Compound  Symmetry  Case  Method  Remark  Volume [Å³ per atom]  expt.
intermetallic W4Mo3  R-3m, #166  biaxially strained by -2.4% in the (0001) plane  HSE06  -  15.3  -
Si2H8N2  P21/c  -  r²SCAN+D3(BJ)  -  10.1  -
SrIn2S4  I422  -  r2SCAN  -  26.3  SrIn2S4 (Fddd): volume = 25.66 Å³/atom (diffraction)
Fe2PtPd4Ni5  Pm  +1.5% biaxial strain in the (001) plane  MACE-MPA-0 (machine-learned potential)  -  13.4  -
C3I3N3  R-3c  -  r²SCAN+rVV10  -  21.5  -
Y2InAlN4  C2/m  -  r2SCAN  -  12.5  -
intermetallic CoPt3  Pm-3m, #221  biaxially strained by +1% in the (110) plane  PET-OMat-S (machine-learned potential)  -  14.8  unstrained CoPt3 (Pm-3m): volume = 14.06 Å³/atom (diffraction)
indium oxide In2O  R-3m, #166  -  rev-vdW-DF2  doubtful: it relaxed to a cell whose proportions differ from the given one's by over 8%  20.3  -
Co  Fm-3m  -  r2SCAN  -  10.8  volume = 11.13 Å³/atom (291 K, diffraction)
tin selenide SnSe  I4/mmm, #139  -  vdW-DF2  -  34.4  SnSe (Fm-3m): volume = 27.27 Å³/atom (diffraction)
intermetallic Hf3Pd2Al3  P-62m, #189  -3% axial strain in the [1-100] direction  r²SCAN-L  -  18.1  -
AgSbS2  R-3m, #166  -  LDA  -  20.0  AgSbS2 (C2/c): volume = 23.17 Å³/atom (diffraction)